Q: What does PET-OMAD-S+D3(BJ) (machine-learned potential) give for rhombohedral sulfur?
A: The volume is 20.0 Å³ per atom.
Measurements on S (R-3) find a volume of 24.10 Å³/atom (diffraction).

Q: What does r²SCAN give for IrNi3Ge2Si2 in Pm, monoclinic (-1.2% uniaxial deformation along [001])?
A: The volume is 13.2 Å³ per atom.

Q: What does CHGNet 0.3.0 (machine-learned potential) give for cubic cesium silver bismuth bromide?
A: The volume is 37.8 Å³ per atom.

Task: estimate the r²SCAN result for Ca2PdAu3In2 in P3m1, trigonal.
Answer: volume 21.8 Å³ per atom

Q: What does SCAN+rVV10 give for SrMnAl6 in P4/mmm, tetragonal?
A: The volume is 19.8 Å³ per atom.

Q: What does r²SCAN give for Sr3Ta2O8 in R-3m, rhombohedral (+1% uniaxial deformation along [1-100])?
A: The volume is 15.9 Å³ per atom.

Q: What does r²SCAN give for KGeO in I4/mmm, tetragonal?
A: The volume is 22.6 Å³ per atom.

Task: estimate the SOGGA11 result for Cd3MgS2Se2 in Cmmm, orthorhombic (-0.5% uniaxial deformation along [010]).
Answer: volume 21.1 Å³ per atom

Q: What does r²SCAN+rVV10 give for GeGa4Se7 in P-3m1?
A: The volume is 21.8 Å³ per atom.

Q: What does r²SCAN give for In2GaP2As in Imm2, orthorhombic?
A: The volume is 24.7 Å³ per atom.

Q: What does MACE-MPA-0 (machine-learned potential) give for Cd7ZnSeTe7 in R3m, rhombohedral?
A: The volume is 35.0 Å³ per atom.

Q: What does GGA-PBEsol give for ScPb2TaO6 in P21/c, monoclinic (6 GPa)?
A: The volume is 12.7 Å³ per atom.

Q: What does MACE-MPA-0 (machine-learned potential) give for Hf3FeRh2 in P4/mmm?
A: The volume is 16.8 Å³ per atom.

Q: What does GGA-PBEsol give for scheelite-type lutetium orthovanadate in I41/a, tetragonal ((001) biaxial strain, ε = +0.8%)?
A: The volume is 11.3 Å³ per atom.
Experiment gives unstrained LuVO4 (I41/amd) a volume of 12.80 Å³/atom (298 K, diffraction).

Q: What does MACE-MPA-0 (machine-learned potential) give for BaNbN2O8 in P-3m1, trigonal?
A: The volume is 14.0 Å³ per atom.

Q: What does LDA give for hexagonal potassium bismuthide in P63/mmc, hexagonal (4 GPa)?
A: The volume is 33.8 Å³ per atom.
As measured, K3Bi (P63/mmc) at ambient pressure has a volume of 45.17 Å³/atom (diffraction).

Task: estimate the r²SCAN result for KHSe in P21/m (remark: doubtful: it relaxed to a cell whose proportions differ from the given one's by over 8%).
Answer: volume 25.7 Å³ per atom

Task: estimate the r²SCAN result for LaAgSeSO8 in P3m1, trigonal ((0001) biaxial strain, ε = +2.4%).
Answer: volume 16.1 Å³ per atom

Q: What does SevenNet-l3i5 (machine-learned potential) give for YIn5AlN7 in R3m, rhombohedral?
A: The volume is 12.6 Å³ per atom.

Task: estimate the HSE result for URhGa5 in P4/mmm, tetragonal (+1.6% uniaxial deformation along [100]).
Answer: volume 17.9 Å³ per atom

Q: What does HSE give for Hg2Cd3Te5 in R3m, rhombohedral ((11-20) biaxial strain, ε = -1%)?
A: The volume is 34.9 Å³ per atom.

Q: What does GGA-PBEsol give for PtPd6Au in P4/mmm, tetragonal?
A: The volume is 14.9 Å³ per atom.

Task: estimate the GGA-PBEsol result for Cs2N3Cl in P4/mbm, tetragonal.
Answer: volume 25.2 Å³ per atom

Task: estimate the rev-vdW-DF2 result for Se3S2 in Cc, monoclinic.
Answer: volume 31.5 Å³ per atom

Task: estimate the LDA result for CrCoFe6 in I4/mmm (remark: doubtful).
Answer: volume 10.5 Å³ per atom

Q: What does r²SCAN give for Pb2ZrO6 in P-3m1, trigonal?
A: The volume is 12.1 Å³ per atom.

Q: What does MACE-MPA-0+D3(BJ) (machine-learned potential) give for ferruccite (sodium fluoroborate) (+2.4% uniaxial deformation along [001])?
A: The volume is 12.3 Å³ per atom.
When unstrained NaBF4 (Cmcm) is measured, the volume is 12.11 Å³/atom (diffraction).

Task: estimate the rev-vdW-DF2 result for Al2SSe2 in P-3m1.
Answer: volume 20.9 Å³ per atom

Q: What does r²SCAN give for SrCa2Ga4 in Immm, orthorhombic?
A: The volume is 26.3 Å³ per atom.

Q: What does GGA-PBEsol give for trinickel silicide (Ni3Si) in Pm-3m, cubic ((110) biaxial strain, ε = +2%)?
A: The volume is 10.6 Å³ per atom.

Q: What does optB88-vdW give for C4Cl6Ge2O4Ru in P21/c, monoclinic (4 GPa)?
A: The volume is 18.1 Å³ per atom.
Experiment gives C4Cl6Ge2O4Ru (P21/c) at ambient pressure a volume of 22.58 Å³/atom (diffraction).

Q: What does r²SCAN give for gallium bismuthide (GaBi) in I4/m, tetragonal?
A: The volume is 26.1 Å³ per atom.